{"compound": "monoclinic Ga3Te2Se2", "space_group": "C2/m", "method": "GGA-PBEsol", "formation enthalpy [eV/atom]": -0.30}
{"compound": "trigonal HfReS2Se2", "space_group": "P-3m1", "method": "r2SCAN+rVV10", "remark": "doubtful", "formation enthalpy [eV/atom]": -0.94}
{"compound": "monoclinic Au8AgSi2", "space_group": "C2/m", "method": "PET-OMAD-S (machine-learned potential)", "formation enthalpy [eV/atom]": 0.00}
{"compound": "tetragonal PoCl2", "space_group": "P4/mmm", "system": "started as Pmmm", "method": "PET-MAD-S 1.6 (machine-learned potential)", "formation enthalpy [eV/atom]": -0.30}
{"compound": "tetragonal VMoCo8", "space_group": "P4/m", "method": "GGA-PBEsol", "formation enthalpy [eV/atom]": -0.02}
{"compound": "orthorhombic Cd3GeS3Te", "space_group": "Amm2", "method": "OFR2", "remark": "doubtful: it includes the strain energy of another functional's geometry", "formation enthalpy [eV/atom]": -0.48}
{"compound": "tetragonal Ti2RuNi2Ag5", "space_group": "P4/mmm", "method": "r²SCAN", "formation enthalpy [eV/atom]": 0.29}
{"compound": "rhombohedral H4SnNI3", "space_group": "R3", "method": "PBEsol+D3(BJ)", "formation enthalpy [eV/atom]": -0.86}
{"compound": "rhombohedral MnFeCo4Ga2", "space_group": "R3m", "system": "R3m order with 75% unlike pairs", "method": "r2SCAN+rVV10", "remark": "doubtful: it includes the strain energy of another functional's geometry", "formation enthalpy [eV/atom]": -0.26}
{"compound": "rhombohedral Fe3CoSi4", "space_group": "R3", "method": "r²SCAN", "remark": "doubtful", "formation enthalpy [eV/atom]": -0.34}
{"compound": "RhFe3", "space_group": "Pmmn", "method": "MS-B86bl", "remark": "doubtful: it includes the strain energy of another functional's geometry", "formation enthalpy [eV/atom]": 0.26}
{"compound": "Cu2ZnIn2S5", "space_group": "Cm", "method": "MACE-MPA-0+D3(BJ) (machine-learned potential)", "formation enthalpy [eV/atom]": -0.60}
{"compound": "tetragonal TaRu5Al4", "space_group": "P4/mmm", "method": "LAK", "remark": "doubtful: it includes the strain energy of another functional's geometry", "formation enthalpy [eV/atom]": -0.76}
{"compound": "Co3Cu", "space_group": "Pmmn", "method": "MS-B86bl", "remark": "doubtful: it includes the strain energy of another functional's geometry", "formation enthalpy [eV/atom]": 0.06}
{"compound": "tetragonal Cs2CuAuI6", "space_group": "I4/mmm", "method": "PET-OMAD-S (machine-learned potential)", "formation enthalpy [eV/atom]": -0.84}
{"compound": "MnRh2Cd4", "space_group": "P4/mmm", "method": "r²SCAN", "formation enthalpy [eV/atom]": -0.08}
{"compound": "trigonal Be3Mg3SeTe5", "space_group": "P3m1", "method": "SCAN+rVV10", "formation enthalpy [eV/atom]": -0.70}
{"compound": "Rh3Te4", "space_group": "C2/m", "method": "HSE", "remark": "doubtful: it includes the strain energy of another functional's geometry", "formation enthalpy [eV/atom]": -0.61}
{"compound": "tetragonal calcium bismuth tantalate (CaBi2Ta2O9)", "space_group": "I4/mmm", "method": "SevenNet-l3i5 (machine-learned potential)", "formation enthalpy [eV/atom]": -2.35}
{"compound": "ilmenite-type nickel titanium trioxide", "method": "r²SCAN", "remark": "not the ground state", "formation enthalpy [eV/atom]": -2.48, "expt.": "formation enthalpy -1202 kJ/mol (298 K, Kubaschewski's thermochemical tables)"}
{"compound": "antiperovskite FeCo3N", "method": "PET-OMat-S (machine-learned potential)", "formation enthalpy [eV/atom]": -0.01}
{"compound": "trigonal NbV2S5Se", "space_group": "P3m1", "method": "rev-vdW-DF2", "formation enthalpy [eV/atom]": -1.01}
{"compound": "monoclinic TiTa2W5", "space_group": "Pm", "method": "MACE-MPA-0 (machine-learned potential)", "formation enthalpy [eV/atom]": -0.07}
{"compound": "monoclinic YAgSn2S4", "space_group": "P2/m", "method": "r²SCAN", "formation enthalpy [eV/atom]": -0.92}